Calculated properties

| crystal | space group | system | functional | remark | result | expt. |
|---|---|---|---|---|---|---|
| KFeMo<sub>2</sub>O<sub>8</sub> | P-3m1, #164 | - | HSE06 | - | net magnetization 0.4 μB per atom | - |
| lead(IV) oxide | - | (010)-oriented slab, about 15 Å thick | HSE12+SOC | - | computed direct band gap 1.435 eV | - |
| MgZn3Se3Te | P3m1 | neutral Te-on-Se antisite (next to 1 Mg and 3 Zn), 32-atom cell | HSE06 | - | mean radial displacement of the defect's first coordination shell (positive outward) 0.126 angstrom; largest host-atom relaxation distance 0.208 angstrom | - |
| CuInW<sub>2</sub>O<sub>8</sub> | P2, #3 | - | HSE12 | - | computed widest band gap in the vicinity of the Fermi level 2.369 eV; computed electronic gap between occupied and empty levels 2.369 eV | - |
| GdCuOSe | P4/nmm | (100) surface, 5.8 Å film | r2SCAN | - | net magnetization 1.8 μB per atom | - |
| NbFeNi<sub>2</sub>(100) surface | I4/mmm, #139 | 9.0 Å film | HSE06 | - | D(E) averaged from about 0.2 eV below to about 0.2 eV above E<sub>F</sub> 0.349 states/eV per atom; near-E<sub>F</sub> spin polarization -33.31 %; highest spin moment of any atom 3.393 μ_B | - |
| ScIn2AlN4 | Pm | - | PBEsol | doubtful | static dielectric constant 12 | - |
| triclinic copper(II) tungstate | - | rhenium-on-copper substitution (ReCu), 1 in 4 | r2SCAN | not the ground state; doubtful: two programs disagree under PBEsol | highest spin moment of any atom 1.599 μ_B | - |
| CrMoCN(11-20) surface | P3m1, #156 | 4.2 Å film | r²SCAN+rVV10 | doubtful: it includes the strain energy of another functional's geometry | surface energy 3.1 J/m² | - |
| CuAg<sub>3</sub>Pb<sub>2</sub>Te<sub>6</sub> | P1, #1 | - | AM05 | doubtful: it includes the strain energy of another functional's geometry | heat of formation 0.1 eV atom⁻¹ | - |
| MgIn<sub>2</sub>Bi | P4/mmm, #123 | neutral missing bismuth atom (VBi), 32-atom cell | HSE12s | - | D(E) averaged from about 0.4 eV below to about 0.4 eV above E<sub>F</sub> 0.435 states/eV per atom | - |
| Y<sub>2</sub>BiO<sub>2</sub> | I4/mmm, #139 | sulfur-on-oxygen substitution (SO), 1 in 10 | LDA | doubtful: it includes the strain energy of another functional's geometry | substitutional energy 5.2 eV | - |
| thenardite-type cadmium orthosilicate | - | neutral missing oxygen atom (VO), 28-atom cell | r2SCAN | - | mean radial displacement of the defect's first coordination shell (positive outward) -0.152 angstrom; largest host-atom relaxation distance 0.369 angstrom | - |
| Rh<sub>2</sub>AgSi(110) surface | P4/mmm, #123 | 8.1 Å film | SCAN+rVV10 | - | computed band gap E<sub>g</sub> 0.0 eV | - |
| chalcopyrite cadmium tin arsenide | - | tellurium-on-arsenic substitution (TeAs), 1 in 20 | SevenNet-0 (machine-learned potential) | - | substitutional energy -0.3 eV | - |
| TaCo<sub>2</sub>Ni(0001) surface | R-3m, #166 | 12.3 Å film | HSE06 | doubtful | work function φ 4.7 eV | - |
| Rb<sub>2</sub>AcOsO<sub>6</sub> | Fm-3m, #225 | - | r2SCAN | - | computed band gap E<sub>g</sub> 0.0 eV | - |
| Cu<sub>2</sub>ZrS<sub>3</sub>(110) surface | C2/m, #12 | 10.9 Å film | mBEEF | - | IP 5.7 eV | - |
| NaSrLaF<sub>6</sub> | P3, #143 | oxygen-on-fluorine substitution (OF) (next to 8 F, 1 La, 1 Na and 2 Sr), 5.56% O | PBEsol+D3 | - | total magnetic moment per cell 1 μ_B; highest spin moment of any atom 0.924 μ_B | - |
| Ga2AlSb3 | Cmc21 | (100) surface, 13.0 Å film | r2SCAN | - | surface energy 0.5 J/m² | - |
| NbIr<sub>2</sub>(001) surface | I4<sub>1</sub>/amd, #141 | 18.0 Å film | PBEsol | - | work function φ 5.0 eV | - |
| Zn<sub>3</sub>WN<sub>4</sub> | Pmn2<sub>1</sub>, #31 | gold-on-zinc substitution (AuZn) (site 2 of 2), 1 in 12 | r2SCAN | - | computed widest band gap in the vicinity of the Fermi level 2.151 eV; computed electronic gap between occupied and empty levels 0.101 eV | undoped Zn3WN4 (Pmn21): band gap = 4.0 eV (powder, diffuse reflectance) |
| Cr2Si2O7 | C2/m | - | r2SCAN | not the ground state | a-axis lattice constant 6.168 angstrom; b-axis lattice constant 8.246 angstrom; length of lattice vector c 4.616 angstrom | - |
| Cu<sub>2</sub>TeBr<sub>6</sub> | R-3, #148 | atomically thin sheet, 1 layer | HSE06+D3 | - | electron effective mass 0.51 m₀ | - |